formula, symmetry, system, lab value, method, remark, theoretical band gap Eg [eV]
h-BN, P63/mmc, -1% uniaxial strain along [11-20], "unstrained BN (hexagonal, P63/mmc): band gap 6.0 eV (direct)", DFT (LDA), -, 3.41
tetragonal lanthanum antimonide, "I4/mmm, #139", in the NdSb lattice, "unstrained LaSb (NaCl type, Fm-3m): band gap 0 eV (a metal, no gap)", DFT-PBE, -, 0.00
orthorhombic Be₇HgSe₆Te₂, "Amm2, #38", -, -, r²SCAN+D3(BJ), -, 2.26
trigonal Mg₂ZnO₃, "P-3m1, #164", -2.4% strain applied along the [0001] axis, -, GW (G0W0@PBE), -, 4.88
6H-SiC, P63mc, -, "band gap 3.0 eV (6H, UV-Vis-NIR transmission)", HSE06@PBE, -, 2.97
orthorhombic ordered W₀.₂₅Mo₀.₇₅Te₂, "Pmm2, #25", under +4.5% shear between [010] and [001], -, DFT-PBE, -, 0.75
hexagonal SiSb, "P-6m2, #187", -, -, DFT-r2SCAN, -, 0.00
tetragonal Cs₂HgO₂, "I4/mmm, #139", +2% biaxial (001) strain at constant perpendicular cell length, -, PBE0@PBE, -, 4.27
tetragonal Zr₃Si₅C₈, "P-4, #81", "biaxial ε∥ = +0.5%, (100) plane", -, HSE06@PBE, -, 1.15
trigonal magnesium silicon nitride, "P3m1, #156", -, "MgSiN2 (wurtzite-type superstructure, orthorhombic, Pna21): band gap 5.6 eV (powder, X-ray absorption and emission spectroscopy)", HSEsol, -, 2.73
trigonal HfSnS₄, "P-3m1, #164", +2.4% biaxial (0001) strain at constant perpendicular cell length, -, PBE0, -, 2.46
CuPt-ordered InGaAs2, R3m, -, "Ga0.5In0.5As (alloy): band gap 0.8 eV (polycrystal, 100 K, direct, n = 5e16 to 2.5e18 cm-3, photoconductivity)", PBE+SOC, doubtful: so small a gap may close between the k-points, 0.04
tetragonal Ge₂CO₂, "I-4m2, #119", -, -, PBE0@PBE, -, 3.48
Mg3Zn3SSe5, Cm, +2.25% biaxial strain in the (001) plane, -, DFT (LDA), -, 1.48
tetragonal barium peroxide, -, +2% strain applied along the [100] axis, -, DFT-PBEsol, -, 2.04
cubic strontium stannate, "Pm-3m, #221", P = 20 GPa, SrSnO3 (Pnma) at ambient pressure: band gap 4.1 eV, DFT (LDA), -, 2.99